cubic sodium hexafluoroindate (Fm-3m, no. 225), at 20 GPa by GGA-PBEsol => average volume per atom 12 A^3/atom
AgZr2 (I4/mmm) by GGA-PBE => heat of formation -0.1 eV atom⁻¹
tetragonal O5 Si1 Zn3 (P4/nmm, no. 129) by PBE0@PBE => calculated min. direct gap 4.185 eV
HfTiO4 (C2/m), +1% biaxial strain in the (010) plane by GGA-PBE => elastic strain energy 2.646 meV per atom, mean in-plane stress (negative in compression) 3.135 GPa
ScGe2SbTe5 (P3m1), +2% biaxial strain in the (0001) plane by HSEsol => calculated min. direct gap 0.636 eV
trigonal Cu1 Ga1 S1 Se1 (P3m1, no. 156), -0.5% biaxial strain in the (11-20) plane by GGA-PBE => average volume per atom 21 A^3/atom
beta-silicon nitride (P6₃/m, no. 176), started as P63 by SevenNet-0 (machine-learned potential) => average volume per atom 11 A^3/atom [measured: volume = 10.40 Å³/atom (295 K, diffraction)]
molybdenum disulphide, free-standing 2D crystal by GGA-PBE (remark: doubtful) => work function Φ 5.7 eV
hexagonal C1 F1 O3 Rb1 Zn1 (P-6m2, no. 187) by PBE+D3 => calculated band-gap energy 0.9 eV
Pb2TiSnO6 (Pmm2) by GGA-PBEsol => lowest zone-center optical phonon frequency (negative if imaginary) -35.00 cm^-1, average high-frequency dielectric constant 6.479
TaNbP2 (Imm2) by GGA-PBEsol => Voigt–Reuss–Hill shear modulus 119.5 GPa, E_Hill 301.8 GPa, νH 0.262, longitudinal wave speed cL in a polycrystal 6.424 km s⁻¹, isotropic aggregate VS 3.646 km s⁻¹, Debye temperature (elastic) 484.0 K
monoclinic C1 Hf3 N2 (C2/m, no. 12), -1% biaxial strain in the (001) plane by r2SCAN meta-GGA => calculated band-gap energy 0.0 eV
monoclinic tin molybdenum sulfide SnMoS₄ (P2/m, no. 10) by r²SCAN+rVV10 => average DOS within approximately ±0.2 eV of the Fermi level 0.382 states/eV per atom
InGa5As6 (R3) by r2SCAN meta-GGA (remark: doubtful: it includes the strain energy of another functional's geometry) => heat of formation -0.4 eV atom⁻¹
trigonal Mo1 S3 Te1 W1 (P3m1, no. 156) by PET-OMat-S+D3(BJ) (machine-learned potential) => lowest zone-center optical phonon frequency (negative if imaginary) 30.02 cm^-1
δ-CsPbI3 (Pnma) by PET-MAD-S 1.6 (machine-learned potential) => total-energy difference E − E_Pm-3m -43.09 meV per atom